Computed values

At the r2SCAN+D3 level, Ba2EuSbO6 (space group Fm-3m) shows a site-resolved spin magnetic moment of Eu of 5.89 Bohr magnetons.
At the OFR2 level, marshite (copper(I) iodide) shows a mean atomic volume of 26.3 Å³ per atom. In the lab, it shows a volume of 27.74 Å³/atom (diffraction).
According to PBE0, fluorite-type terbium dioxide (4f electrons not frozen in the core) has a computed min. direct gap of 3.44 eV. In experiments on it, the band gap is 2.0 eV (fluorite, powder, diffuse reflectance).
At the vdW-DF-cx level, δ-molybdenum mononitride (space group P63mc) shows a compression modulus of 362 GPa. In the lab, MoN (P63mc) shows a bulk modulus of 345 GPa (powder, synchrotron X-ray diffraction in a diamond anvil cell).
At the revPBE level, celestine (strontium sulfate) (space group Pnma) shows a unit cell dimension a of 8.568 Å, a cell length b of 5.565 Å and a c of 7.070 Å. As measured, SrSO4 (Pnma) has a = 8.36, b = 5.352, c = 6.858 Å (diffraction, on the paper's own axes).
According to rVV10, OsAl2 (space group I4/mmm) has a unit cell dimension a of 3.199 Å and a c of 8.367 Å. When it is measured, a = 3.162, c = 8.302 Å.
According to r2SCAN+D3, monoclinic cupric oxide (space group C2/c) has a mean atomic volume of 10.6 Å³ per atom. As measured, it has a volume of 10.13 Å³/atom (diffraction).
According to B3LYP, alpha-manganese sulfide (with r2SCAN cell and atomic positions) has a computed min. direct gap of 3.55 eV.
At the B3LYP level, neodymium(III) telluride (space group Pnma) shows a unit cell dimension a of 12.466 Å, a cell length b of 4.491 Å and a c of 12.383 Å. Experimentally, it has a = 12.186, b = 4.387, c = 11.869 Å (153 K, diffraction, on the paper's own axes).
At the r2SCAN+rVV10 level, 1T-NiTe2 (space group P-3m1) shows a formation energy per atom of -0.24 eV per atom. In the lab, NiTe2 (P-3m1) shows a formation enthalpy of -21 kcal/mol, or -0.304 eV/atom (298 K).
At the revTPSS level, tetragonal Mo5Si3 (space group I4/mcm) shows a magnetic moment of 0.00 μB per atom.
According to revPBE+D3, calcium ferrite-type strontium indate has a formation energy per atom of -2.00 eV per atom.